We ran SevenNet-0 (machine-learned potential) on TiTaC$_2$ in R$\bar{3}$m (+0.5% biaxial strain in the (0001) plane) and found that its energy relative to the unstrained cell is 0.657 meV/atom and its mean in-plane stress, positive in tension is 1.992 GPa. We ran PET-MAD-S 1.6 (machine-learned potential) on MgCu4S5 in I-4 (remark: without LO-TO splitting) and found that its highest zone-center phonon frequency is 349 cm⁻¹. We ran GFN1-xTB (tight binding) on wurtzite GaP in P63mc and found that its shear modulus (Hill average) is 39.42 GPa, its Young's modulus (Hill average) is 99.38 GPa, its energy relative to the zinc blende structure is 7.75 meV/atom, its Poisson's ratio (Hill average) is 0.260, its Vickers hardness (empirical estimate) is 5.953 GPa and its longitudinal speed of sound in a polycrystal is 5.726 km/s. Measurements on GaP (F-43m) find a shear modulus of 55.3 GPa (isotropic average of measured elastic constants), a Young's modulus of 142 GPa, a Poisson's ratio of 0.31 (single crystal) and a longitudinal speed of sound of 6.3 km/s. Measurements on GaP (zincblende, F-43m) find a Knoop hardness of 964 kgf/mm². When ZnMnSSe in R3m is calculated with DFT-PBEsol, the net magnetic moment is 0.00 μB per atom. When In$_2$Ga$_2$SSe$_3$ in R3m (-0.8% biaxial strain in the (0001) plane) is calculated with PBE+D3(BJ), the energy relative to the unstrained cell is 1.063 meV/atom and the mean in-plane stress, positive in tension is -0.757 GPa. We ran optB88-vdW on TaNb$_5$C$_6$ in P$\bar{6}$m2 (on the lattice of TaNb5N6) and found that its density of states within about 0.4 eV of the Fermi level is 0.701 states/eV per atom. We ran DFT-PBEsol on alpha-Li$_3$N (-1% biaxial strain in the (0001) plane) and found that its lowest optical phonon at the zone centre (negative if imaginary) is -113.6 cm⁻¹. When SiO$_2$ in P6$_2$22 (+3% biaxial strain in the (10-10) plane, other dimensions held) is calculated with DFT-PBEsol, the calculated band gap is 5.15 eV. Experiment gives unstrained SiO2 (hexagonal, P3121) a band gap of 8.9 eV (direct). We ran HSE03 on a nanosheet of Sc$_2$Se$_2$Te (remark: doubtful) and found that its electron affinity is 4.70 eV. We ran MACE-MPA-0 (machine-learned potential) on TaCr$_5$N$_6$ in P$\bar{6}$m2 (+1.5% biaxial strain in the (0001) plane) and found that its energy relative to the unstrained cell is 5.342 meV/atom and its mean in-plane stress, positive in tension is 6.553 GPa. We ran DFT-PBE on AuSbTeSe in R3m and found that its calculated band gap is 0.00 eV. When MnCr$_4$O$_7$ in Cc is calculated with PBE+U, the volume is 11.3 Å³ per atom. We ran PET-OMat-S (machine-learned potential) on TiMoN$_2$ in P3m1 and found that its bulk modulus is 305 GPa. When TaSnSe$_4$ in P2/m is calculated with PBE+D3(BJ), the volume is 24.2 Å³ per atom. When beta-SrBr$_2$ is calculated with PW91, the shear modulus (Hill average) is 9.93 GPa, the Young's modulus (Hill average) is 26.79 GPa, the elastic constant C11 is 59.30 GPa, the elastic constant C12 is 14.75 GPa and the elastic constant C44 is 5.38 GPa. When CoAg$_3$ in Pmm2 (+3% uniaxial strain along [100]) is calculated with PW91, the density of states within about 0.2 eV of the Fermi level is 0.991 states/eV per atom, the spin polarisation near the Fermi level is -74.97 % and the largest spin moment on one atom is 1.779 μB. When Ga4TeSeS2 in P3m1 is calculated with PBE+D3, the volume is 24.8 Å³ per atom. We ran DFT-PBEsol on Mo$_2$AgTe$_4$ in Fd$\bar{3}$m and found that its formation energy is 0.14 eV per atom. We ran PET-OMat-S (machine-learned potential) on TiMoN in P3m1 and found that its elastic constant C44 is 70.51 GPa, its Poisson's ratio (Hill average) is 0.300, its longitudinal speed of sound in a polycrystal is 7.129 km/s, its transverse speed of sound in a polycrystal is 3.808 km/s and its elastic Debye temperature is 548.6 K. When Si$_4$GeC$_3$ in Cm (+0.75% uniaxial strain along [010]) is calculated with MACE-MPA-0 (machine-learned potential), the energy relative to the unstrained cell is 0.471 meV/atom and the uniaxial stress, positive in tension is 1.571 GPa. When Ta2Mo2S7Se in P3m1 is calculated with PBE+D3(BJ), the density of states within about 0.4 eV of the Fermi level is 0.324 states/eV per atom. We ran PET-MAD-S 1.6 (machine-learned potential) on Pb$_2$SnHfO$_6$ in R3m and found that its volume is 14.1 Å³ per atom. We ran Tersoff (force field) on Ge$_5$Si in Imm2 (+0.5% biaxial strain in the (001) plane) and found that its volume is 22.3 Å³ per atom. We ran DFT-PBEsol on CuAlO$_2$ in Cmc2$_1$ (at 2.5 GPa) and found that its volume is 10.5 Å³ per atom. Experimentally, CuAlO2 (R-3m) at ambient pressure has a volume of 10.04 Å³/atom (diffraction). When Ge$_2$As$_2$Te$_5$ in P$\bar{3}$m1 (+2.4% biaxial strain in the (0001) plane) is calculated with rev-vdW-DF2, the energy relative to the unstrained cell is 8.005 meV/atom and the mean in-plane stress, positive in tension is 1.829 GPa. We ran DFT (LDA) on Y3Sc2InN6 in P3m1 and found that its mean electron effective mass is 0.30 electron masses. We ran DFT-PBEsol on Zr$_2$CrB$_2$ in P4/mbm (spins ferromagnetic) and found that its net magnetic moment is 0.00 μB per atom. When TiWMoC$_2$ in R3m is calculated with PET-OMat-S (machine-learned potential), the formation energy is -0.28 eV per atom. When GaAl2N3 in Cm (+3% uniaxial strain along [100], other dimensions held) is calculated with DFT-PBE, the calculated band gap is 2.83 eV. Experimentally, GaAl2N3 (alloy, P63mc) has a band gap of 4.87 eV (film, optical transmittance and reflectance). We ran DFT-r2SCAN on a nanosheet of As$_2$Te$_3$ (+1.2% biaxial strain in its plane) and found that its electron affinity is 4.37 eV. We ran DFT-PBEsol on rock-salt SrSe in Fm-3m (+2.4% uniaxial strain along [001], other dimensions held) (remark: without LO-TO splitting) and found that its highest zone-center phonon frequency is 139 cm⁻¹. When unstrained SrSe (Fm-3m) is measured, the zone-centre TO phonon is 141 cm⁻¹. When Mo$_3$AlC$_2$ in P6$_3$/mmc is calculated with PET-OMAD-S (machine-learned potential), the shear modulus (Hill average) is 102.7 GPa, the Young's modulus (Hill average) is 265.3 GPa, the elastic constant C11 is 316.8 GPa, the elastic constant C12 is 136.5 GPa, the elastic constant C13 is 168.4 GPa and the elastic constant C33 is 332.7 GPa.